## monoclinic HfO2 (P21/c)
PW91 results
electron band mass: 1.41 mₑ

## monoclinic In₃GaAlSb₅ (#8)
GGA-PBE results
remark: doubtful
Debye temperature derived from elastic moduli: 205.7 K

## hexagonal Fe₃TlTe₃ (#176)
GGA-PBEsol results
DOS within ~0.4 eV of E_F: 0.671 states/eV per atom
near-E_F spin polarization: 32.88 %
maximum spin magnetic moment on a single atom: 2.064 Bohr magnetons

## monoclinic Sc₃Ga₂N₅ (#12)
GGA-PBEsol results
electron band mass: 0.37 mₑ

## LaBiFe2O6 (R32), -0.8% biaxial strain in the (0001) plane
SevenNet-0 (machine-learned potential) results
atomic volume: 12 Å³ per atom

## orthorhombic CdHgSSe (#25)
r²SCAN results
Hill-averaged shear modulus G_H: 14.71 GPa
aggregate Young's modulus Y (VRH): 40.52 GPa
VRH Poisson's ratio: 0.377
isotropic aggregate V_P: 3.405 km/s
transverse elastic wave velocity in the polycrystal: 1.513 km/s

## trigonal GaAlNP (#156), +2% (0001) biaxial strain
GGA-PBEsol results
remark: without LO-TO splitting
ω_max(Γ): 540 1/cm

## orthorhombic ScNbSn₄ (#22)
revPBE results
atomic volume: 23 Å³ per atom

## LiNbS3 (R3c)
GGA-PBE results
formation energy: -0.9 eV per atom

## tetragonal InAlP₂ (#115)
GW (G₀W₀@PBE) results
calculated band gap E_g: 2.3 eV
lab value: Al0.5In0.5P (alloy, F-43m): smallest direct gap = 2.69 eV (film, 5 K)

## monoclinic Al₁₂Sb₃PAs₈ (#8), biaxially strained by +1.5% in the (001) plane, cell otherwise fixed
PET-OMAD-S (machine-learned potential) results
strain-induced change in total energy: 4.852 meV/atom
mean in-plane stress σ_∥ (positive = tensile): 2.095 GPa

## Pb2BiTaO6 (Amm2)
r2SCAN+rVV10 results
atomic volume: 16 Å³ per atom

## VSSe, 2D sheet, in the MoSSe lattice
MS2 results
maximum spin magnetic moment on a single atom: 1.008 Bohr magnetons

## tetragonal Cu₂MnSnS₄ (#121), in the Cu₂MnSnSe₄ lattice
GGA-PBE results
maximum spin magnetic moment on a single atom: 4.566 Bohr magnetons
lab value: unstrained Cu2MnSnS4 (I-42m): ordered moment = 4.28 μB (single crystal, for Mn, 2 K, single-crystal neutron diffraction)

## monoclinic Sn₄S₅Se₃ (#8)
GGA-PBEsol results
lattice parameter along the a axis: 12.84 angstrom
lattice constant b: 7.422 angstrom
c-axis length: 7.474 angstrom
crystal density: 4.956 g cm⁻³
average nearest-neighbor distance ⟨d_NN⟩: 2.607 angstrom
cell angle beta (conventional cell): 124.9 °

## orthorhombic PtNiSi₂ (#26), +0.8% (010) biaxial strain
GGA-PBE results
strain-induced change in total energy: 1.392 meV/atom
mean in-plane stress σ_∥ (positive = tensile): 1.998 GPa

## monoclinic HfW₂TaSi₄ (#6)
DFT-LDA results
DOS within ~0.4 eV of E_F: 0.497 states/eV per atom

## Ba3ZrSn2O9 (P4/mmm), at 6 GPa
PET-OMat-S (machine-learned potential) results
atomic volume: 14 Å³ per atom

## HfZrSn₂Se₈, 2D sheet
MACE-MPA-0 (machine-learned potential) results
remark: without LO-TO splitting
ω_max(Γ): 203 1/cm

## trigonal Cd₆S₅Se (#164)
r²SCAN results
calculated E_g^dir: 0.529 eV

## δ′-LiAl₃ (#221), -0.75% strain applied along the [111] axis
DFT-LDA results
atomic volume: 16 Å³ per atom

## orthorhombic WO₃ (#63), -2% strain applied along the [100] axis
GGA-PBEsol results
remark: doubtful
reciprocal of the direction-averaged inverse hole effective mass: 1.626 mₑ

## monoclinic Tl₂ZnTiS₄ (#12)
GGA-PBE results
atomic volume: 22 Å³ per atom

## ZrSnS4, sheet
r²SCAN results
wavenumber of the lowest-lying optical phonon at the Brillouin zone centre (negative if imaginary): 44.94 1/cm